Calculated properties

zinc-blende SrO was studied in PET-OMAD-S (machine-learned potential), where its orientation-averaged phonon thermal conductivity at 300 K equals 21.63 W m⁻¹ K⁻¹ and its average κ_L at 300 K (isotopically pure) equals 21.76 W m⁻¹ K⁻¹. As measured, SrO (Fm-3m) has a thermal conductivity of 10 W/(m K) (ceramic, 298 K). Cu1 Ga1 Hg2 Te4 in I-4, tetragonal was studied in DFT (PBEsol) (remark: doubtful), where its orientation-averaged phonon thermal conductivity at 300 K equals 2.006 W m⁻¹ K⁻¹, its lattice thermal conductivity parallel to c (300 K) equals 1.947 W m⁻¹ K⁻¹ and its average κ_L at 300 K (isotopically pure) equals 2.014 W m⁻¹ K⁻¹. Within DFT (PBEsol), Au1 Ga1 S2 in R-3m, rhombohedral (remark: doubtful) is found to have an orientation-averaged phonon thermal conductivity at 300 K of 5.671 W m⁻¹ K⁻¹, a lattice thermal conductivity parallel to c (300 K) of 9.153 W m⁻¹ K⁻¹ and an average κ_L at 300 K (isotopically pure) of 5.694 W m⁻¹ K⁻¹. Within PET-OMat-S (machine-learned potential), Mg5ZnO6 in P-6m2 is found to have an orientation-averaged phonon thermal conductivity at 300 K of 26.18 W m⁻¹ K⁻¹, a lattice thermal conductivity κ_⊥ (normal to c) at 300 K of 24.41 W m⁻¹ K⁻¹, a lattice thermal conductivity parallel to c (300 K) of 29.72 W m⁻¹ K⁻¹ and an average κ_L at 300 K (isotopically pure) of 27.21 W m⁻¹ K⁻¹. Within DFT (PBEsol), CsZnP in P63/mmc (remark: doubtful: two programs disagree under PBEsol) is found to have an orientation-averaged phonon thermal conductivity at 300 K of 3.711 W m⁻¹ K⁻¹, a lattice thermal conductivity κ_⊥ (normal to c) at 300 K of 4.732 W m⁻¹ K⁻¹, a lattice thermal conductivity parallel to c (300 K) of 1.670 W m⁻¹ K⁻¹ and an average κ_L at 300 K (isotopically pure) of 3.827 W m⁻¹ K⁻¹. Within r2SCAN meta-GGA, ordered Sc0.5Ga0.5N in R-3m, rhombohedral (uniaxially strained by -1% along [0001]) is found to have an orientation-averaged phonon thermal conductivity at 300 K of 12.73 W m⁻¹ K⁻¹, a lattice thermal conductivity κ_⊥ (normal to c) at 300 K of 13.47 W m⁻¹ K⁻¹, a lattice thermal conductivity parallel to c (300 K) of 11.25 W m⁻¹ K⁻¹ and an average κ_L at 300 K (isotopically pure) of 12.82 W m⁻¹ K⁻¹. Within DFT (PBEsol), InN in F-43m is found to have an orientation-averaged phonon thermal conductivity at 300 K of 114.3 W m⁻¹ K⁻¹ and an average κ_L at 300 K (isotopically pure) of 115.7 W m⁻¹ K⁻¹. When InN (wurtzite, P63mc) is measured, the thermal conductivity is 1 W/(cm K) (300 K). Within PET-OMat-S (machine-learned potential), w-BN in P63mc (-0.5% biaxial strain in the (11-20) plane) is found to have an orientation-averaged phonon thermal conductivity at 300 K of 655.0 W m⁻¹ K⁻¹, a lattice thermal conductivity κ_⊥ (normal to c) at 300 K of 672.2 W m⁻¹ K⁻¹, a lattice thermal conductivity parallel to c (300 K) of 620.4 W m⁻¹ K⁻¹ and an average κ_L at 300 K (isotopically pure) of 1215 W m⁻¹ K⁻¹. When unstrained BN (P63/mmc) is measured, the thermal conductivity is 4.8 W/(m K) (along c, 295 K, time-domain thermoreflectance). When unstrained BN (cubic, F-43m) is measured, the thermal conductivity is 760 W/(m K) (300 K). When unstrained BN (hexagonal) is measured, the thermal conductivity is 0.62 W/(cm K), or 62 W/(m K) (in the basal plane, 293 K, pyrolytic (CVD), turbostratic).